DFT results

| Formula | Symmetry | Case | Functional | Remark | Theoretical band-gap energy [eV] | lab value |
|---|---|---|---|---|---|---|
| tetragonal NbPb2NaO5 | P4mm | - | vdW-DF-cx | - | 1.9 | - |
| monoclinic IrSbP | Pc | - | HSE06 | - | 1.2 | - |
| tetragonal Au4Ba3Se4F2 | I-42m | - | r2SCAN+rVV10 | - | 1.2 | - |
| orthorhombic Mn3Se2S | Cmcm | - | r2SCAN+rVV10 | - | 1.0 | - |
| tetragonal LiAlS2 (lithium aluminum disulfide) | P4_12_12 | - | HSE06 | - | 4.8 | - |
| Mn2Sb2Te5 | P-3m1 | - | HSE06 | - | 0.9 | - |
| double perovskite barium indium tantalate | - | - | an optimally tuned hybrid with spin-orbit coupling | - | 6.5 | - |
| tetragonal TlPb2Br5 (thallium dilead pentabromide) | I4/mcm | - | HSE06 | - | 3.7 | - |
| rhombohedral SnGa4TeSe4 | R3m | - | HSE06 | - | 0.8 | - |
| monoclinic BeB2C2 | Cc | - | HSE06 | - | 2.2 | - |
| chalcopyrite magnesium silicon arsenide | I-42d | - | DD-r2SCANH with spin-orbit coupling | - | 1.9 | optical gap 1.83 eV (at an unstated temperature) |
| cubic InCsBr3 | Fm-3m | - | HSE06 | - | 1.1 | - |
| trigonal CdYLiAs2 | P3m1 | - | HSE06 | - | 1.1 | - |
| PmHg6Zn | Fm-3m | - | r2SCAN | 4f levels left out | 0.0 | - |
| cotunnite-type zirconia | - | start: r²SCAN | GW (G0W0 from r2SCAN) | - | 4.7 | ZrO2 (P21/c): band gap 5.5 eV |
| SrCdSe2 | R3m | - | HSE06 | - | 1.9 | - |
| β-platinum(II) bromide | - | - | HSE06 | - | 2.6 | - |
| tetragonal BiTlO2 | P4mm | - | HSE06+D3 | - | 1.9 | - |
| tetragonal Tl2Cs2SI2 | I4/mmm | - | HSE06 | - | 1.0 | - |
| orthorhombic NiW2B3 | Cmcm | - | r2SCAN | - | 0.0 | - |
| rhombohedral Zn4KP3 | R-3m | - | HSE06 | - | 1.2 | - |
| orthorhombic Li6CCl2 | Immm | - | HSE06 | - | 1.4 | - |
| hexagonal Cd3KCs2P3 | P-62m | - | HSE06 | - | 0.9 | - |
| cubic ReTl2Cl6 | Fm-3m | - | r2SCAN+rVV10 | - | 1.6 | - |
| tetragonal CsBF4 (cesium tetrafluoroborate) | P4/nbm | - | HSE06 | - | 9.5 | - |
| monoclinic KMnF4 (potassium tetrafluoromanganate(III)) | C2/c | - | r2SCAN+U | - | 2.2 | - |
| monoclinic Ag2S3O10 | C2 | - | HSE06 | - | 4.6 | - |
| hexagonal LaTl2F5 | P6_3/mmc | - | PBE | - | 3.5 | - |
| tetragonal Fe2Mn5O8 | I-4m2 | - | r2SCAN+U | - | 1.2 | - |
| trigonal AcLuCl6 | P312 | - | HSE06 | - | 6.3 | - |
| orthorhombic BaMgF4 (barium magnesium fluoride) | Cmc2_1 | - | DD-r2SCANH with spin-orbit coupling | - | 12.5 | optical gap 9.5 eV (absorption onset from transmission and excitation spectra) |
| Th6PbSnC2 | Fm-3m | - | r2SCAN | - | 0.0 | - |